Simulation summary

CuAu-type copper indium disulfide (ε_biax = +1% in the (001) plane) was studied in HISS, where its calculated band gap equals 1.73 eV. In experiments on unstrained CuInS2 (chalcopyrite, I-42d), the band gap is 1.43 eV.
Cs2K2Mg4SbAs3 (I4mm) was studied in r2SCAN meta-GGA, where its effective mass of electrons equals 0.19 m_e.
KCuH2 (I-42d) was studied in HSE06 hybrid DFT, where its calculated min. direct gap equals 3.920 eV.
Within DFT-LDA, GeSb2Se4 (R-3m) (0.5 GPa) (remark: without LO-TO splitting) is found to have a maximum zone-center phonon frequency (no LO-TO splitting) of 212 1/cm.
CaCdSn (P63mc) (on the lattice of SrCdSn) was studied in HSE06 hybrid DFT (remark: without LO-TO splitting), where its maximum zone-center phonon frequency (no LO-TO splitting) equals 176 1/cm.
Within DFT (PBEsol), B2 AlPt (Pm-3m) (remark: without LO-TO splitting) is found to have a maximum zone-center phonon frequency (no LO-TO splitting) of 225 1/cm.
VZn3 (P63/mmc) was studied in PET-OMat-S (machine-learned potential), where its cell volume per atom equals 14.2 Å3/atom. As measured, VZn3 (Pm-3m) has a volume of 14.24 Å³/atom (diffraction).
CdHgS2 (C2) (ε_biax = -1.2% in the (010) plane) was studied in r2SCAN meta-GGA (remark: doubtful: two programs disagree under PBEsol), where its minimum distance from S to its nearest neighbors equals 2.413 Å.
Within r2SCAN meta-GGA, BaZnGeSi2 (I-4m2) is found to have an electron-phonon resistivity at 300 K of 43.5 μΩ-cm.
Ba2AuIn3 (Cm) was studied in r2SCAN+SOC, where its density of states N(E) averaged over approximately EF ± 0.2 eV equals 0.651 states/eV per atom.
Au2GeSe2Te (Imm2) was studied in GAM, where its E_f equals -0.04 eV per atom.
Within rVV10, 1T-HfSe2 (P-3m1) (-1.2% biaxial strain in the (0001) plane) is found to have a softest optical mode frequency at q = 0 (negative if unstable) of 84.45 1/cm, a direction-averaged lattice contribution to the thermal conductivity at 300 K of 6.679 W/m·K, a κph(300 K) perpendicular to the c axis of 9.120 W/m·K and an isotropic average of the lattice thermal conductivity tensor at 300 K in the absence of isotopic disorder of 6.738 W/m·K.
Sc2NbZn (P4/mmm) was studied in r2SCAN meta-GGA, where its cell volume per atom equals 19.5 Å3/atom.
rock-salt InN (Fm-3m) (+4.5% shear strain between [110] and [001]) was studied in DFT (PBEsol), where its softest optical mode frequency at q = 0 (negative if unstable) equals 271.2 1/cm.
BaPdInSn2 (I4mm) was studied in r2SCAN meta-GGA, where its E_f equals -0.67 eV per atom.
LaBi2O4Br (P4/mmm) was studied in CAM-B3LYP, where its softest optical mode frequency at q = 0 (negative if unstable) equals 46.25 1/cm.
Within r2SCAN meta-GGA, Zr2AuGa (P4/mmm) is found to have a phonon-induced electrical resistivity parallel to the basal plane at 300 K of 28.13 μΩ-cm, an e-ph resistivity at 300 K (I ∥ c) of 59.71 μΩ-cm, an electron-phonon mass enhancement parameter λ of 0.722 and a mean free path of electrons at 300 K of 4.067 nm.
carbon diselenide (Pa-3) was studied in DFT-LDA, where its cell volume per atom equals 25.8 Å3/atom.
Within r2SCAN meta-GGA, TiCu2Ni2 (I4/mmm) (remark: without LO-TO splitting) is found to have a maximum zone-center phonon frequency (no LO-TO splitting) of 267 1/cm.
InAlSe2 (R3m) was studied in r2SCAN meta-GGA (remark: without LO-TO splitting), where its maximum zone-center phonon frequency (no LO-TO splitting) equals 344 1/cm.
nickel tungsten oxide (P2/c) (ε_biax = +1.5% in the (100) plane) was studied in r2SCAN meta-GGA (remark: not the ground state; without LO-TO splitting), where its maximum zone-center phonon frequency (no LO-TO splitting) equals 870 1/cm. When unstrained NiWO4 (P2/c) is measured, the highest zone-centre phonon is 887 cm⁻¹ (powder, Raman scattering).
spinel MnV2O4 was studied in PBEsol+DMFT (remark: not the ground state), where its largest screened d-shell local moment in the paramagnetic phase equals 4.802 μ_B and its largest instantaneous d-shell magnetic moment equals 4.822 μ_B.
Within PET-OMat-S (machine-learned potential), Cr2SnGe3 (Amm2) is found to have a transverse acoustic velocity vT in polycrystalline form of 3.076 km/s and an elastic Debye temperature θD of 410.4 K.
Within GFN1-xTB (tight binding), In2Al2NP3 (Amm2) (-1.5% biaxial strain in the (001) plane) is found to have a strain energy of 2.466 meV/atom and a mean in-plane stress σ∥ (positive = tensile) of -1.245 GPa.